According to r2SCAN+rVV10, Sr3TiAl2O9 [P-3m1] has a mean density of states in a window of roughly ±0.4 eV centred on EF of 0.546 states/eV per atom.

At the r2SCAN level, triclinic Zr6RuS [P-1, No. 2] shows a volume of 21 A^3/atom.

At the PBEsol level, orthorhombic CaPtH4 [Immm, No. 71] shows a calculated minimum direct energy gap of 1.452 eV.

At the LDA level, hexagonal Co2Al5 [P6_3/mmc, No. 194] shows a mean density of states in a window of roughly ±0.4 eV centred on EF of 0.282 states/eV per atom.

According to HSE06, P substituting for Ni in NiWO4 [P2/c] (1 in 4) (remark: not the ground state) has a calculated largest energy gap near the Fermi level of 1.402 eV, a calculated gap between the highest occupied and lowest unoccupied levels of 1.402 eV, a total magnetic moment per cell of 5 Bohr magnetons and a maximum spin magnetic moment on a single atom of 1.768 Bohr magnetons. In the lab, undoped NiWO4 (monoclinic wolframite, P2/c) shows a band gap of 3.0 eV (powder, 300 K, optical absorption).

According to r2SCAN, a substitutional iron impurity at the vanadium site in tetragonal MgV2O4 [I4_1/amd, No. 141] (1 in 8) (remark: doubtful: the cells may differ in a second way, such as a distortion that only some of them made, so their differences needn't come from the stated change) has a mean density of states in a window of roughly ±0.4 eV centred on EF of 0.316 states/eV per atom.

At the r2SCAN+SOC level, a substitutional tantalum impurity at the niobium site in tetragonal HfNb2Mo3 [P4/mmm, No. 123] (1 in 8) shows a mean density of states in a window of roughly ±0.4 eV centred on EF of 1.014 states/eV per atom.

At the sX-LDA level, ZrPtSSe3 [Pm] shows a calculated energy band gap of 0.4 eV.

According to PBEsol, a (111)-oriented cubic Y6Al2C surface [Fm-3m, No. 225] (11.1 Å film) has an E_vac − EF of 3.6 eV.

At the PBEsol level, a (110)-oriented tetragonal MoRh3Al2 surface [P4/mmm, No. 123] (6.1 Å film) shows an E_vac − EF of 4.8 eV.

At the HSE12s level, a (010)-oriented monoclinic Hf3TaNb2C6 surface [C2/m, No. 12] (9.6 Å film) shows an E_vac − EF of 3.6 eV.

At the PBEsol level, Bi substituting for Se in Ba3In2O5Se [P4/mmm] (1 in 4) shows a calculated gap between the highest occupied and lowest unoccupied levels of 0.000 eV.